{"compound": "Ru3Co", "space_group": "Imm2, #44", "method": "DFT-LDA", "remark": "doubtful: it includes the strain energy of another functional's geometry", "formation energy [eV/atom]": 0.10}
{"compound": "TaTiAlMo5", "space_group": "I4mm, #107", "method": "optPBE-vdW", "formation energy [eV/atom]": -0.07}
{"compound": "B2 UAs", "lab value": "UAs (Fm-3m): formation enthalpy = -234.3 kJ/mol (298.15 K, National Bureau of Standards selected thermochemical value)", "method": "HSE06 hybrid DFT", "formation energy [eV/atom]": -1.17}
{"compound": "BaTeBr6", "space_group": "C2/m, #12", "method": "r2SCAN meta-GGA", "formation energy [eV/atom]": -1.29}
{"compound": "PbZn7O8", "space_group": "P3m1, #156", "method": "HSE06 hybrid DFT", "remark": "doubtful: it includes the strain energy of another functional's geometry", "formation energy [eV/atom]": -1.42}
{"compound": "Mg4ZrAg5", "space_group": "P4/mmm, #123", "method": "SevenNet-0 (machine-learned potential)", "formation energy [eV/atom]": -0.18}
{"compound": "InAl2Sb3", "space_group": "Imm2, #44", "method": "r2SCAN meta-GGA", "formation energy [eV/atom]": -0.25}
{"compound": "La2PdZnAs2O2", "space_group": "P-4m2, #115", "method": "MACE-MPA-0 (machine-learned potential)", "formation energy [eV/atom]": -1.92}
{"compound": "HgZn4Se4Te", "space_group": "R3m, #160", "method": "r2SCAN meta-GGA", "formation energy [eV/atom]": -0.64}
{"compound": "MgV2B6", "space_group": "P6/mmm", "method": "RPA@r2SCAN", "formation energy [eV/atom]": -0.52}
{"compound": "BiNiO3", "space_group": "Imma, #74", "method": "r2SCAN meta-GGA", "formation energy [eV/atom]": -1.16}
{"compound": "KBaAs", "space_group": "P-62m, #189", "method": "HSE06 hybrid DFT", "formation energy [eV/atom]": -0.85}